First-principles data

| Formula | Space group | Case | Method | Remark | V/N [Å3/atom] | experiment |
|---|---|---|---|---|---|---|
| tetragonal Ni2 Pd1 Pt1 | P4/mmm | - | MACE-MPA-0 (machine-learned potential) | - | 13.3 | - |
| tetragonal V2 W1 | I4/mmm | - | TM | - | 14.1 | - |
| tetragonal Co1 Ru5 Ta2 | I4/mmm | under 3 GPa pressure | GGA-PBEsol | - | 13.8 | - |
| Co3Pt | Pm-3m | - | r2SCAN meta-GGA | - | 12.2 | - |
| LaSF | P-6m2 | - | GGA-PBEsol | - | 19.2 | LaSF (P4/nmm): volume 19.09 Å³/atom (diffraction) |
| tetragonal Fe1 Pd3 | P4/mmm | - | MACE-MPA-0 (machine-learned potential) | - | 14.8 | - |
| cubic In6 Zr1 | Fm-3m | - | GGA-PBEsol | - | 24.6 | - |
| monoclinic Cd1 Ge2 Se6 Sn3 | C2/m | - | PET-OMAD-S (machine-learned potential) | - | 24.0 | - |
| hexagonal Ba1 Ge2 Rh3 | P6/mmm | - | SevenNet-0 (machine-learned potential) | - | 18.8 | - |
| trigonal As2 Cu2 Pb1 Sr1 | P-3m1 | - | DFT-LDA | - | 20.5 | - |
| orthorhombic CTe2 (carbon ditelluride) | Ibam | - | r2SCAN+D3(BJ) | - | 34.4 | - |
| LaCuNiP2 | I-4m2 | - | HSE06 hybrid DFT | doubtful: it relaxed to a cell whose proportions differ from the given one's by over 8% | 15.7 | - |